Calculated properties

With r2SCAN meta-GGA, we obtain for Y$_3$O (space group P6$_3$22, #182) a C33 of 127.1 GPa, a C44 of 38.87 GPa, a ν$_H$ of 0.260, a polycrystalline longitudinal sound velocity of 4.845 km/s, a transverse elastic wave velocity in the polycrystal of 2.758 km/s and a Debye temperature derived from elastic moduli of 319.1 K.
With GGA-PBEsol, we obtain for Pb$_2$ZrTiO$_6$ (space group Pmm2, #25) (under biaxial strain of -1.5% in the (001) plane) a lowest ω$_{opt}$(Γ) (< 0 if imaginary) of 49.26 1/cm, an average high-frequency dielectric constant of 6.451 and an orientationally averaged refractive index in the long-wavelength limit of 2.540. In experiments on PbZr0.5Ti0.5O3 (alloy, P4mm), the refractive index is 2.54 (film, ellipsometry at 633 nm). In experiments on PbZr0.5Ti0.5O3 (perovskite, P4mm), the electronic permittivity is 5.64 (film, spectroscopic ellipsometry).
Calculations on Ca2Rh3Zn (space group R-3m) with DFT-LDA yield a calculated electronic band gap of 0.00 eV.
Calculations on Pb$_4$Cd$_2$Se$_3$Te$_3$ (space group Cm, #8) (at p = 4.5 GPa) with HSE06 hybrid DFT yield a lattice constant a of 14.10 Å, a b lattice parameter of 4.285 Å, a lattice parameter c of 12.05 Å, a ρ of 8.434 g/cm³, an average distance from each atom to its closest neighbor of 2.931 Å and a shortest Cd–X distance (X in the first shell) of 2.803 Å.
With PET-OMat-S (machine-learned potential), we obtain for Sc$_3$Ag$_3$VSe$_8$ (space group R-3m, #166) a Voigt–Reuss–Hill shear modulus of 7.64 GPa, an E$_{VRH}$ of 21.83 GPa, a C11 of 86.60 GPa, a C12 of 35.33 GPa, a C13 of 39.60 GPa and a C33 of 65.36 GPa.
With HISS, we obtain for FeCo$_3$Pd (space group Imm2, #44) a near-Fermi-level density of states (DOS, window half-width ≈ 0.2 eV) of 0.326 states/eV per atom, a spin polarization near the Fermi level of -44.17 % and a maximum atom-resolved spin moment of 3.346 μ_B.
Calculations on FePdP (space group P4/nmm, #129) with r2SCAN meta-GGA yield a formation enthalpy of -0.39 eV/atom.
With r²SCAN+D3(BJ), we obtain for TaSe2 (space group R3m) (at 6 GPa) a lattice constant a of 3.382 Å, a lattice parameter c of 18.15 Å, a ρ of 9.394 g/cm³ and an average distance from each atom to its closest neighbor of 2.563 Å. When TaSe2 (3R, R3m) at ambient pressure is measured, a = 3.437 Å and the density is 8.6 g/cm³.
With PBEsol+SOC, we obtain for Ti2Fe2Ir2SnAl (space group P-4m2) a near-Fermi-level density of states (DOS, window half-width ≈ 0.2 eV) of 0.438 states/eV per atom, a maximum atom-resolved spin moment of 0.637 μ_B and a magnitude of the largest atomic orbital magnetic moment of 0.014 μ_B.
Calculations on Ti$_2$MnFeIr$_2$Al$_2$ (space group P-4m2, #115) with PBEsol+DMFT yield a largest screened d-shell local moment in the paramagnetic phase of 1.071 μ_B, a maximum instantaneous local moment of a d shell of 2.098 μ_B and a ratio of the quasiparticle effective mass to the band mass of 1.755.
With r2SCAN meta-GGA, we obtain for CoNi$_3$Si$_4$ (space group Pmc2$_1$, #26) (under biaxial strain of -3% in the (001) plane) a lattice constant a of 6.294 Å, a b lattice parameter of 5.490 Å, a lattice parameter c of 5.284 Å, a ρ of 6.318 g/cm³, an average distance from each atom to its closest neighbor of 2.246 Å and a shortest Ni–X distance (X in the first shell) of 2.255 Å.
Calculations on In$_2$Ga$_3$P$_5$ (space group Imm2, #44) (under biaxial strain of +1.6% in the (100) plane) with HSE06 hybrid DFT yield an average volume per atom of 22.9 Å³/atom.
Calculations on BaLaFeSnO$_6$ (space group Pc, #7) (NM calculation) with r2SCAN meta-GGA yield an average volume per atom of 12.6 Å³/atom.
With r2SCAN meta-GGA, we obtain for Ba$_2$LaTaO$_6$ (space group C2/m, #12) an average volume per atom of 16.2 Å³/atom.
Calculations on Pb3P2O8 (space group C2/m) with LAK yield a calculated electronic band gap of 4.08 eV.
Calculations on CaMgCo$_2$Si$_2$ (space group P-3m1, #164) (at p = 3 GPa) with r2SCAN meta-GGA yield a lattice constant a of 4.003 Å, a lattice parameter c of 6.738 Å, a ρ of 4.235 g/cm³, an average distance from each atom to its closest neighbor of 2.467 Å, a shortest Mg–X distance (X in the first shell) of 2.492 Å and a longest Mg–neighbour distance in the first coordination sphere of 2.692 Å.
With rev-vdW-DF2, we obtain for LiBiS (space group P21/m) an average first-shell bond length around the Bi site of 2.571 Å.
Calculations on Ti8P2Sb5As (space group Fmm2) with HISS yield a calculated electronic band gap of 0.00 eV.
Calculations on Pb$_2$H$_3$Br (space group P-3m1, #164) with revTPSS yield a 589 nm reflectivity of 37.88 %, an index of refraction n for 589 nm light of 4.159, an extinction coefficient κ (λ = 589 nm) of 0.406, an index of refraction n for 193 nm light of 1.086 and an extinction coefficient κ (λ = 193 nm) of 2.080.
Calculations on CoRu5Sn6 (space group C2/m) with HSE06 hybrid DFT (remark: doubtful: the run may have ended in a false, metastable or unconverged electronic or spin state) yield a near-Fermi-level density of states (DOS, window half-width ≈ 0.4 eV) of 0.347 states/eV per atom, a spin polarization near the Fermi level of -29.32 % and a maximum atom-resolved spin moment of 1.899 μ_B.
Calculations on BaPdZn$_3$ (space group Pm-3m, #221) with MACE-MPA-0 (machine-learned potential) yield an average volume per atom of 24.6 Å³/atom.
Calculations on Mn$_3$Si$_4$ (space group I4/mmm, #139) (FM state) with GGA-PBEsol yield a lattice constant a of 2.874 Å, a lattice parameter c of 18.41 Å, a ρ of 6.055 g/cm³ and an average distance from each atom to its closest neighbor of 2.362 Å.
Calculations on PtAgF$_6$ (space group R-3, #148) (at p = 12 GPa) with PET-MAD-S 1.6 (machine-learned potential) yield an average volume per atom of 11.4 Å³/atom.
With PET-MAD-S 1.6 (machine-learned potential), we obtain for MgAu$_2$Ga (space group Fm-3m, #225) (under biaxial strain of +1.6% in the (001) plane) an average volume per atom of 17.0 Å³/atom. When unstrained MgAu2Ga (P63/mmc) is measured, the volume is 17.91 Å³/atom (297 K, diffraction).